Q: What does mBEEF give for C$_{10}$H$_{10}$Br$_{2}$N$_{2}$Pd (C2/m)?
A: The calculated lowest direct bandgap is 2.572 eV.

Task: estimate the AM05 result for SrBi$_{2}$PbO$_{6}$ (R3) (at the lattice parameters of SrBi$_{2}$TiO$_{6}$).
Answer: calculated lowest direct bandgap 2.123 eV

Task: estimate the DSH result for delafossite AgGaO$_{2}$ (R$\bar{3}$m).
Answer: calculated lowest direct bandgap 3.951 eV
When AgGaO2 (Pna21) is measured, the band gap is 2.19 eV (powder).

Task: estimate the sX-LDA result for RbBe$_{4}$As$_{3}$ (P4/mmm) (at the lattice parameters of CsBe$_{4}$As$_{3}$).
Answer: calculated lowest direct bandgap 1.233 eV

Q: What does r2SCAN0 give for chalcopyrite ZnGeAs$_{2}$ (under 0.5 GPa)?
A: The calculated lowest direct bandgap is 1.820 eV.
Experiment gives ZnGeAs2 (chalcopyrite, I-42d) at ambient pressure a band gap of 1.15 eV (300 K).

Q: What does LDA give for In$_{3}$Ga$_{4}$P$_{6}$As (R3m) ((0001) biaxial strain, ε = +3%)?
A: The calculated lowest direct bandgap is 0.414 eV.

Task: estimate the LDA result for BeO (P42/mnm) (-2% uniaxial strain along [100]).
Answer: calculated lowest direct bandgap 7.287 eV
Experimentally, unstrained BeO (wurtzite, P63mc) has a band gap of 10.6 eV.

Task: estimate the HSE06 result for Pb2SnS3 (Amm2) (-1.5% uniaxial strain along [001], other dimensions held).
Answer: calculated lowest direct bandgap 1.220 eV

Q: What does rev-vdW-DF2 give for InAl$_{3}$S$_{4}$ (P6$_{3}$mc) ((0001) biaxial strain, ε = +3%)?
A: The calculated lowest direct bandgap is 1.456 eV.

Task: estimate the r2SCAN result for C$_{4}$H$_{6}$ (C2/m) ((001) biaxial strain, ε = -2.25%).
Answer: calculated lowest direct bandgap 5.240 eV

Q: What does r2SCAN0 give for CF$_{5}$NS$_{2}$ (P$\bar{1}$) ((100) biaxial strain, ε = +1%)?
A: The calculated lowest direct bandgap is 5.789 eV.

Task: estimate the r2SCANh result for RbKCdO$_{2}$ (I4mm) ((001) biaxial strain, ε = -3%).
Answer: calculated lowest direct bandgap 2.753 eV and median of the energy distribution of optical transitions 7.091 eV

Q: What does HLE17 give for SrIn$_{2}$SnO$_{6}$ (R$\bar{3}$)?
A: The calculated lowest direct bandgap is 3.299 eV.

Q: What does r2SCAN+rVV10+SOC give for C$_{6}$H$_{6}$N$_{2}$O$_{2}$Te (P$\bar{1}$) ((001)-plane biaxial strain: +2%, cell clamped out of plane)?
A: The calculated lowest direct bandgap is 2.474 eV.

Task: estimate the DD-RSH-CAM result for Kr (R$\bar{3}$m).
Answer: calculated lowest direct bandgap 12.58 eV
In the lab, Kr (solid, Fm-3m) shows a band gap of 11.7 eV.

Task: estimate the HSE06 result for K2NaTa3O9 (P-3m1) (-2.4% biaxial strain in the (0001) plane).
Answer: calculated lowest direct bandgap 3.846 eV, total energy per atom referenced to zero strain 17.78 meV atom⁻¹ and mean in-plane stress (negative in compression) -9.425 GPa

Q: What does HSE06 give for Sn$_{4}$Se$_{3}$SC$_{4}$N$_{4}$F$_{4}$ (Pm) ((001) biaxial strain, ε = +0.75%)?
A: The calculated lowest direct bandgap is 3.588 eV.

Q: What does DD-RSH-CAM give for Cs2Ag2HfSe4 (C222)?
A: The calculated lowest direct bandgap is 3.985 eV.

Q: What does HSE06 give for BaCu2GeS4 (I222)?
A: The calculated lowest direct bandgap is 1.872 eV and the hole eff. mass (directional harmonic avg.) is 0.594 m₀.
Measurements on BaCu2GeS4 (P3121) find a band gap of 2.47 eV (powder).

Task: estimate the HSE06+D3(BJ) result for C$_{6}$H$_{7}$NO$_{3}$ (P2$_{1}$/m) (under 6 GPa).
Answer: calculated lowest direct bandgap 3.963 eV and hole eff. mass (directional harmonic avg.) 1.612 m₀

Q: What does evGW0@PBEsol give for Al$_{7}$PAs$_{2}$Sb$_{4}$ (R3m) (under 4 GPa)?
A: The calculated lowest direct bandgap is 1.264 eV.

Q: What does HSE06+D3(BJ) give for C$_{11}$H$_{17}$NO$_{3}$ (P1) (under 2 GPa)?
A: The calculated lowest direct bandgap is 5.813 eV.

Q: What does MN15 give for Ga$_{3}$SiCP$_{2}$N (Pm)?
A: The calculated lowest direct bandgap is 3.021 eV.

Task: estimate the HSE06 result for Ag$_{2}$CdZn$_{3}$Ga$_{2}$S$_{8}$ (P1) (under 6 GPa).
Answer: calculated lowest direct bandgap 2.932 eV

Q: What does r2SCAN+rVV10 give for β-tetrathiafulvalene (C$_{6}$H$_{4}$S$_{4}$) (under 4 GPa)?
A: The calculated lowest direct bandgap is 1.486 eV.

Q: What does DSH give for COSe (R3m)?
A: The calculated lowest direct bandgap is 7.682 eV.

Q: What does TASK give for MgZnSe2 (R3m) (+2.4% biaxial strain in the (10-10) plane)?
A: The calculated lowest direct bandgap is 3.038 eV.

Q: What does revPBE0 give for Cu$_{2}$HgZrS$_{2}$Te$_{2}$ (C2) (under uniaxial strain of -2.25% in the [001] direction)?
A: The calculated lowest direct bandgap is 1.872 eV.

Task: estimate the GW (G₀W₀@PBE) result for Sc$_{2}$O$_{3}$ (R$\bar{3}$c).
Answer: calculated lowest direct bandgap 6.554 eV
In the lab, Sc2O3 (Ia-3) shows a band gap of 6.0 eV (approximate).

Task: estimate the r2SCAN+rVV10 result for SiC (P3m1).
Answer: calculated lowest direct bandgap 2.963 eV
Experiment gives SiC (3C, F-43m) a smallest direct gap of 6.0 eV (298 K).

Task: estimate the r2SCAN+D4 result for Li$_{12}$As$_{2}$BiP (Imm2).
Answer: calculated lowest direct bandgap 1.595 eV

Q: What does HSE06 give for Lu2Cu2SrPbS6 (Amm2) (+0.75% uniaxial strain along [100])?
A: The calculated lowest direct bandgap is 2.691 eV, the hole eff. mass (directional harmonic avg.) is 1.444 m₀, the total energy per atom referenced to zero strain is 0.369 meV atom⁻¹ and the uniaxial tensile stress (negative in compression) is 0.734 GPa.